First-principles data

With GGA-PBE, we obtain for MnBi (P6<sub>3</sub>/mmc) (-2.25% biaxial strain in the (11-20) plane) a net magnetization of 1.78 μB/atom. When MnBi (P63/mmc) is measured, the net moment is 2.05 μB/atom (at 5 K, by magnetometry, on a single crystal).

Calculations on chalcopyrite CuGaS<sub>2</sub> (I-42d) with PBE+D3(BJ) yield an electron effective mass of 0.12 m0. When it is measured, the electron mass is 0.13 m_e (phase-shift-difference).

Calculations on Sc<sub>3</sub>GaGe (Pm-3m) with PET-OMAD-S (machine-learned potential) (remark: without LO-TO splitting) yield a highest-frequency Γ mode without LO–TO splitting of 394 cm⁻¹.

Calculations on K2MgHfO4 (C2/m) (+1% uniaxial strain along [001]) with PBE0@PBE yield a theoretical energy gap of 6.38 eV.

With r²SCAN+D3(BJ), we obtain for Sn<sub>3</sub>S<sub>4</sub>Se<sub>2</sub> (Cm) (-1.5% biaxial strain in the (001) plane) an orientationally averaged effective hole mass (harmonic average) of 0.639 m0, an elastic strain energy of 5.465 meV/atom and an average in-plane normal stress (+ tensile, − compressive) of -2.451 GPa.

With SCAN, we obtain for a sheet of Bi2Te3 (+2% biaxial strain in its plane) a valence band maximum below the vacuum level of 5.63 eV.

With LDA, we obtain for InV2CoH6 (Amm2) a theoretical energy gap of 0.00 eV.

With GGA-PBEsol, we obtain for ordered AlP<sub>0.75</sub>As<sub>0.25</sub> (I-42m) an atomic volume of 21.0 Å³/atom.

Calculations on MnTiO<sub>2</sub>Br<sub>2</sub> (Pmm2) (+1% uniaxial strain along [100]) with rev-vdW-DF2 yield a maximum atom-resolved spin moment of 4.309 μ_B, an elastic strain energy of 0.643 meV/atom and a tension-positive uniaxial stress of 1.193 GPa.

Calculations on CaMg2Sb2 (P-3m1) with GGA-PBE yield a c<sub>33</sub> of 66.73 GPa, a c<sub>44</sub> of 26.74 GPa, a Poisson's ratio ν<sub>H</sub> in the Hill approximation of 0.233, a polycrystalline longitudinal elastic wave velocity v<sub>l</sub> of 4.413 km/s, a S-wave velocity of the polycrystalline material of 2.603 km/s and a Debye temperature from elastic constants of 279.9 K. In experiments on it, the longitudinal speed of sound is 4.33 km/s (polycrystal) and the transverse speed of sound is 2.716 km/s (polycrystal).

With rSCAN, we obtain for CoPtNi2 (P4mm) a density of states N(E) averaged over approximately E<sub>F</sub> ± 0.2 eV of 1.135 states/eV per atom, a mean carrier speed at the Fermi energy of 3.196 10⁵ m/s, a spin polarization ratio near the Fermi energy of -70.90 % and a maximum atom-resolved spin moment of 2.019 μ_B.

Calculations on ScAgSTe (Pmm2) with WC yield an atomic volume of 22.3 Å³/atom.

Calculations on a sheet of MoSSe (+2% biaxial strain in its plane) with GFN1-xTB (tight binding) yield an elastic strain energy of 7.821 meV/atom and a mean normal membrane stress (tension positive) of 1.903 N/m.

With GGA-PBEsol, we obtain for TaMoCN (Pmm2) a theoretical energy gap of 0.00 eV.

Calculations on CsGeI3 (Pm-3m) (on the lattice of CsSnI3) with GGA-PBEsol yield a bulk modulus K of 10 GPa.

Calculations on TaNbSb<sub>2</sub>O<sub>10</sub> (Pm) with GGA-PBEsol yield an electron effective mass of 0.53 m0.